Computed values

formula	space group	system	method	remark	theoretical bandgap energy [eV]	lab value
As$_2$CaSi	I-42d	-	HSE	-	1.56	-
SSb$_2$Se$_2$	R-3m	start: r²SCAN	GW (G₀W₀@r²SCAN)	-	0.58	SSb2Se2 (alloy, Pnma): band gap = 1.25 eV (nanostructure, optical absorption)
perovskite LaO$_3$Tm	-	-	DD-r²SCANH	4f levels left out	7.45	-
As$_2$H$_2$KO$_8$Sc	C2/c	-	HSE	-	6.13	-
CdI2-type MgBr2	P-3m1	-	HSE06+D3	-	5.63	band gap = 8.2 eV
In$_2$Ti$_3$	R-3m	-	r²SCAN	-	0.00	-
Cu2GaO2(BO3)	P21/c	-	r²SCANh	-	2.99	-
Ge$_2$SSe	Pmc2$_1$	-	r²SCAN+D4	-	1.27	Ge2SSe (alloy, Pnma): band gap = 1.28 eV (optical absorption)
Bi$_2$Ca$_4$O$_9$	P-3c1	-	r²SCANh	-	3.02	-
cadmium indium sulfide	Fd-3m	-	an optimally tuned hybrid with spin-orbit coupling	-	2.56	band gap = 2.21 eV (300 K, indirect, reflectivity)
Hg$_3$Se$_4$Tl$_2$	C2/c	-	HSE	-	1.80	optical gap = 1.57 eV (at an unstated temperature)
AgScTe$_2$	P-42$_1$m	-	HSE	-	1.02	-
Hg$_2$STe	R3m	-	r²SCAN+rVV10	-	0.00	-
AsCuGeS	Pca2$_1$	-	HSE	-	1.00	-
Cu$_2$GeSTe$_3$Zn	Cm	-	HSE	-	0.60	-
rosiaite-type strontium metaantimonate	-	-	HSE	-	4.90	band gap = 5.0 eV (powder, optical)
Cu$_8$S$_6$Si	Pmn2$_1$	-	DD-RSH-CAM with spin-orbit coupling	-	2.30	Cu8S6Si (phase matching PDF 00-039-1198, Pmn21): band gap = 1.84 eV (film, photoluminescence)
AgGaMgSe$_3$	Cm	-	G0W0 with spin-orbit coupling	-	1.59	-
2H-tin(IV) sulfide	P-3m1	-	DD-r²SCANH with spin-orbit coupling	-	2.43	band gap = 2.2 eV (CdI2 type, berndtite)
CdO$_5$Se$_2$	C2/c	-	DD-r²SCANH with spin-orbit coupling	-	5.83	-
mercury beryllium telluride HgBeTe2	I-42d	-	HSE	-	1.83	-
BaO$_2$Sr	R-3m	-	HSE	-	4.00	-
BiNd$_2$Sb	R-3m	-	r²SCAN+rVV10	4f levels left out	0.00	-
SrGe2	I41/amd	no spin	r²SCAN	-	0.00	-